- Na2PtO2 [Immm, No. 71]: PET-OMAD-S (machine-learned potential) lowest optical phonon at the zone centre (negative if imaginary) 82.27 cm⁻¹
- HfGeSi2O8 [Immm, No. 71]: HSE03 computed band gap 4.20 eV
- Sn2GeSiO8 [C2, No. 5], under biaxial strain of +1.5% in the (100) plane, other dimensions fixed: PBE computed band gap 2.80 eV
- Eu2Sr3Sn2P6 [Pbam, No. 55]: PBE+U lattice constant a 12.25 Å, lattice constant b 13.81 Å, lattice constant c 4.157 Å
- CsCl-type ruthenium aluminide: r2SCAN elastic constant C44 136.7 GPa, Poisson's ratio (Hill average) 0.275, longitudinal speed of sound in a polycrystal 6.903 km/s, transverse speed of sound in a polycrystal 3.845 km/s, elastic Debye temperature 538.6 K [measured: Poisson's ratio = 0.28 (polycrystal, experimental column of Table 8)]
- AlB5N6 [R3, No. 146], at 2 GPa: GFN1-xTB (tight binding) volume 6.7 Å³/atom
- lithium indium telluride [P4/mmm, No. 123]: PBEsol density 5.964 g/cm³, mean distance to the nearest neighbour 2.945 Å [measured: LiInTe2 (tetragonal, I-42d): density = 4.87 g/cm³]
- Na4Fe4PAs3 [Pmm2, No. 25]: PBEsol density 4.721 g/cm³, mean distance to the nearest neighbour 2.475 Å, lattice constant a 3.835 Å, lattice constant b 7.666 Å, lattice constant c 6.832 Å, mean distance from the Fe site to its 8 nearest neighbours 2.495 Å
- Tl2VO2F [C2/m, No. 12]: PBE+U lattice constant a 5.588 Å, lattice constant b 3.295 Å, lattice constant c 20.58 Å, β of the conventional cell 90.60 °
- ditungsten pentoxide [Cmmm, No. 65]: r2SCAN computed band gap 0.00 eV
- SmSI-type hafnium nitride chloride, biaxially strained by +0.5% in the (0001) plane: PBE+D3(BJ) static dielectric constant 10.9
- GeSiCSn [Pmn2_1, No. 31], uniaxially strained by +1% along [001]: PBEsol longest distance from C to its first shell of neighbours 1.881 Å, mean transverse strain -0.288 %